DFT results

Within SevenNet-0 (machine-learned potential), Y2LaScS6 (C2/m, No. 12) (remark: without LO-TO splitting) is found to have a top zone-centre optical mode of 304 cm^-1.
Within PET-OMat-S (machine-learned potential), Ti4Mo3 (I4/mmm, No. 139) (remark: without LO-TO splitting) is found to have a top zone-centre optical mode of 262 cm^-1.
Within PET-MAD-S 1.6 (machine-learned potential), TaIr2 (P6_422, No. 181) (remark: without LO-TO splitting) is found to have a top zone-centre optical mode of 189 cm^-1.
Si (C2/m, No. 12) was studied in DFT (r2SCAN) (remark: without LO-TO splitting), where its top zone-centre optical mode equals 542 cm^-1. In experiments on Si (diamond cubic, Fd-3m), the highest zone-centre phonon is 520 cm⁻¹ (single crystal, micro-Raman).
Within PET-OMAD-S (machine-learned potential), ZrTaAl (P6_3/mmc, No. 194) (remark: without LO-TO splitting) is found to have a top zone-centre optical mode of 333 cm^-1.
SrZn4Ge3 (P4/mmm, No. 123) was studied in hybrid DFT (HSE06) (remark: without LO-TO splitting), where its top zone-centre optical mode equals 239 cm^-1.
C4H7I2NS2 (Cc, No. 9) (at p = 10 GPa) was studied in rVV10 (remark: without LO-TO splitting), where its top zone-centre optical mode equals 3197 cm^-1.
alpha-Y2Si2O7 (+1% axial strain in the [001] direction) was studied in DFT (r2SCAN) (remark: without LO-TO splitting), where its top zone-centre optical mode equals 1038 cm^-1.
Be2Hf (P6/mmm) (+2.25% uniaxial strain along [11-20]) was studied in PET-MAD-S 1.6 (machine-learned potential) (remark: without LO-TO splitting), where its top zone-centre optical mode equals 588 cm^-1.
Mg5ZnS2Te4 (Cm, No. 8) was studied in PET-OMat-S (machine-learned potential) (remark: without LO-TO splitting), where its top zone-centre optical mode equals 307 cm^-1.
Sc2Pd6B (Fm-3m, No. 225) was studied in DFT (LDA) (remark: without LO-TO splitting), where its top zone-centre optical mode equals 592 cm^-1.
Sc4Pt3Zn (P4/mmm, No. 123) was studied in MACE-MPA-0 (machine-learned potential) (remark: without LO-TO splitting), where its top zone-centre optical mode equals 237 cm^-1.